HSE06 predicts that monoclinic Li2CO3 has a calculated least direct gap of 7.33 eV. As measured, it has an optical gap of 7.5 eV (roughly, between 7.1 and 7.6 eV by the onset's assumed shape, at 295 K, by reflection electron energy loss spectroscopy).